Calculated properties

We ran PBE+D3(BJ) on S3Sb4SeTe2 (Pm) and found that its mean interlayer distance is 9.454 Å.
When a neutral Se vacancy (V(Se)) (site 2 of 5) in Cd6Se5Te (P3m1) (36-site supercell, all Δμ = 0 relative to the elemental phases) is calculated with DFT-PBEsol, the formation enthalpy is 2.7 eV.
We ran DFT-HSE06 on a (100) slab of AsGa3Sb2 (I-4m2) (film 8.5 angstroms in thickness) and found that its valence band maximum below the vacuum level is 4.9 eV.
When a (001) slab of potassium chloride (KCl) (film 18.7 angstroms in thickness) is calculated with WC, the computed bandgap energy is 5.2 eV. Experimentally, bulk KCl (Fm-3m) has a band gap of 8.5 eV.
We ran DFT-PBEsol on a neutral Hf vacancy (V(Hf)) (site 2 of 3) in C2Hf3N2Zr (Pmm2) (32-site supercell, all Δμ = 0 relative to the elemental phases) and found that its formation enthalpy is 5.5 eV.
We ran DFT-PBEsol on a neutral N vacancy (V(N)) (site 1 of 8) in Hf2N8Si3Zr (P1) (28-site supercell, all Δμ = 0 relative to the elemental phases) and found that its formation enthalpy is 3.8 eV.
We ran PBE+D3(BJ) on the (110) surface of 3C-SiC (F-43m) (4.6 Å film, hydrogen-capped) and found that its valence band maximum below the vacuum level is 5.2 eV.
When the (100) surface of GeSiO4 (Cmmm) (9.2 Å film) is calculated with DFT-PBE, the valence band maximum below the vacuum level is 7.8 eV.